{"compound": "MgZnSnO4", "space_group": "Imma", "method": "r2SCAN", "density [g/cm³]": 5.64, "energy above competing phases [meV/atom]": -8, "cohesive energy [eV/atom]": 4.68}
{"compound": "ScIn3S6", "space_group": "I41/amd", "method": "HSE06", "volume [Å³ per atom]": 23.7}
{"compound": "HfTa3C2", "space_group": "#156", "method": "r2SCAN", "formation energy [eV per atom]": -0.69}
{"compound": "calcite-type vanadium borate", "method": "Meep, on r2SCAN+U with the gap of HSE06", "wire grid's extinction ratio at 248 nm [dB]": 1.2, "wire grid's transmittance at 248 nm [%]": 96}
{"compound": "NaSCN (sodium thiocyanate)", "space_group": "#62", "method": "r2SCAN", "volume [Å³ per atom]": 18.8, "measured": "volume 19.36 Å³/atom (diffraction)"}
{"compound": "BaMg2O3", "space_group": "#71", "method": "HSE06", "theoretical band gap [eV]": 4.70}
{"compound": "Ag2MnGeSe4", "space_group": "#82", "method": "a learned potential, harmonic, on a structure that the potential relaxed and DFT didn't", "lowest optical phonon at Γ (negative if imaginary) by a learned potential [cm⁻¹]": 16, "highest phonon at Γ without the LO shift by a learned potential [cm⁻¹]": 278, "lowest phonon among the waves that double the cell (negative if imaginary) by a learned potential [cm⁻¹]": 21, "most imaginary phonon (negative, or 0 if there is none) by a learned potential [cm⁻¹]": 0, "top of the phonon spectrum by a learned potential [cm⁻¹]": 294, "mean phonon frequency by a learned potential [cm⁻¹]": 141}
{"compound": "HfAg", "space_group": "#129", "method": "the Boltzmann equation for a metal (on r2SCAN's electron-phonon coupling, with PBEsol's spin-orbit correction)", "mean free path of electrons at 300 K in r2SCAN, with any correction for spin-orbit coupling [nm]": 8.2, "phonon-limited resistivity at 300 K in r2SCAN, with any correction for spin-orbit coupling [μΩ cm]": 17.62, "resistivity at 300 K of a square wire 8 nm wide in r2SCAN, with any correction for spin-orbit coupling [μΩ cm]": 29.6, "Drude lifetime of the electrons at 300 K in r2SCAN, with any correction for spin-orbit coupling [fs]": 14.7, "ratio of the highest to the lowest resistivity by direction in r2SCAN, with any correction for spin-orbit coupling": 1.51, "phonon-limited resistivity at 300 K along the best direction in r2SCAN, with any correction for spin-orbit coupling [μΩ cm]": 15.65}
{"compound": "Sr3Fe2O5", "space_group": "#71", "method": "a learned potential, harmonic, on a structure that the potential relaxed and DFT didn't", "lowest optical phonon at Γ (negative if imaginary) by a learned potential [cm⁻¹]": 84, "highest phonon at Γ without the LO shift by a learned potential [cm⁻¹]": 551, "lowest phonon among the waves that double the cell (negative if imaginary) by a learned potential [cm⁻¹]": 44, "most imaginary phonon (negative, or 0 if there is none) by a learned potential [cm⁻¹]": 0, "top of the phonon spectrum by a learned potential [cm⁻¹]": 645, "mean phonon frequency by a learned potential [cm⁻¹]": 266}
{"compound": "Pb2MoO5 (dilead molybdate)", "space_group": "#12", "method": "r2SCAN", "bulk modulus [GPa]": 35}
{"compound": "InGeSe3", "space_group": "P-31m", "method": "HSE06 with spin-orbit coupling", "density-of-states mass of the n side's electrons [mₑ]": 0.19, "theoretical excess of its least direct gap over that gap [eV]": 0.20}
{"compound": "Ti3MoNi", "space_group": "#160", "method": "r2SCAN", "shear modulus [GPa]": 64, "Young's modulus [GPa]": 169}
{"compound": "NaCd2InTe4", "space_group": "#121", "method": "r2SCAN", "lattice thermal conductivity in its best direction at 300 K by the Boltzmann equation in r2SCAN [W/(m K)]": 1.47}
{"compound": "Ag2HgSiSe2S2", "space_group": "#5", "method": "r2SCAN+rVV10 with independent particles and HSE06's gap, at long wavelengths", "long-wave birefringence by independent particles": 0.069, "long-wave refractive index by independent particles": 2.69}
{"compound": "ZrNi2Si2", "space_group": "#139", "method": "r2SCAN", "theoretical band gap [eV]": 0.00}
{"compound": "ThPd5Ag2", "space_group": "#139", "method": "r2SCAN", "bulk modulus [GPa]": 140}